Mg3MnNi2 (Fd-3m): calculated and measured properties

Lattice constant a. Calculations give 11.45 Å with DFT-PBE and 11.33 Å with DFT-PBEsol. Experiment gives 11.56 Å (Ti2Ni type, powder, X-ray and neutron diffraction) and 11.484 Å (X-ray powder diffraction).